Simulation summary

Formula & Symmetry & Case & Method & Remark & Result & experiment \\
\hline
Zr$_2$Nb$_3$N$_5$ & R-3m & external pressure of 20 GPa & GGA-PBE & - & computed band gap 0.00 eV & - \\
NiAl & R-3m & initial structure: CuPt type & AM05 & - & stiffness matrix element C13 90.12 GPa; stiffness matrix element C33 363.7 GPa; stiffness matrix element C44 72.42 GPa; Hill-averaged Poisson ratio 0.306; v$_L$ (polycrystal) 6.587 km/s; transverse sound velocity v$_t$ of the polycrystalline aggregate 3.480 km/s & NiAl (Pm-3m): Poisson's ratio 0.318 (ultrasonic pulse-echo) \\
ZrTi$_2$GeO$_8$ & P2 & uniaxial strain ∥ [010]: +1.5% & DFT-LDA & - & electron effective mass 0.90 mₑ & - \\
LiAuSb & P4/nmm & - & DFT-LDA & doubtful: it includes the strain energy of another functional's geometry & energy relative to the F-43m ordering 126.3 meV/atom & - \\
MgZn$_2$O$_3$ & R3 & external pressure of 10 GPa & GGA-PBEsol & - & wavenumber of the lowest-lying optical phonon at the Brillouin zone centre (negative if imaginary) 97.22 1/cm; relative permittivity ε$_r$ (electronic contribution, averaged over directions) 4.013; n$_∞$ (orientational average) 2.003 & - \\
Si$_5$C$_4$Ge & I-4m2 & uniaxial strain ∥ [001]: +0.5% & r2SCAN meta-GGA & - & average lateral strain -0.136 % & - \\
3R-MoSe$_2$ & - & biaxial ε$_∥$ = +0.75%, (0001) plane & GFN1-xTB (tight binding) & doubtful: it relaxed to a cell whose proportions differ from the given one's by over 8% & hole effective mass m$_h$* harmonically averaged over directions 1.270 mₑ; elastic strain energy 1.106 meV/atom; mean in-plane stress σ$_∥$ (positive = tensile) 1.149 GPa & MoSe2 (phase not stated): hole mass 0.75 m_e (monolayer, spin-resolved, heavier of two spin-split valence bands) \\
CaMnF$_4$ & I4/mcm & biaxial ε$_∥$ = -1.2%, (001) plane & SevenNet-l3i5 (machine-learned potential) & - & mean atomic volume 13.1 Å³ per atom & - \\
GdTa$_3$O$_9$ & P2$_1$/m & - & PBE+U & - & unit-cell edge length a 5.364 angstrom; b-axis length 7.557 angstrom; cell parameter along the c axis 8.311 angstrom; lattice angle β of the conventional cell 92.50 degrees & - \\
HfVO4 & R-3m & - & SevenNet-0 (machine-learned potential) & - & mean atomic volume 10.0 Å³ per atom & - \\
AgPd$_2$Sn & F-43m & - & GGA-PBEsol & - & crystal density 11.13 g/cc; average nearest-neighbor distance 2.772 angstrom; unit-cell edge length a 6.401 angstrom; average Pd-site bond length (8 nearest neighbors) 2.772 angstrom & - \\
LiNiSn2 & P-3m1 & - & GGA-PBE & - & D(E) averaged from about 0.2 eV below to about 0.2 eV above E$_F$ 0.457 states/eV per atom; mean Fermi speed 7.102 10⁵ m/s & - \\
CsCl-type RbBr & Pm-3m & +0.75% uniaxial strain along [110] & GGA-PBEsol & - & electron effective mass 0.31 mₑ & - \\
Sn$_5$ZnO$_6$ & Pmm2 & uniaxial strain ∥ [010]: +2% & PBE+D3(BJ) & doubtful: the gap is so narrow that the bands may be inverted & hole effective mass m$_h$* harmonically averaged over directions 0.888 mₑ & - \\
NbTiAl10 & P312 & - & r2SCAN meta-GGA & - & D(E) averaged from about 0.4 eV below to about 0.4 eV above E$_F$ 0.571 states/eV per atom & - \\
MgGa$_2$PbO$_6$ & R-3 & external pressure of 3 GPa & GGA-PBEsol & - & mean atomic volume 11.5 Å³ per atom & - \\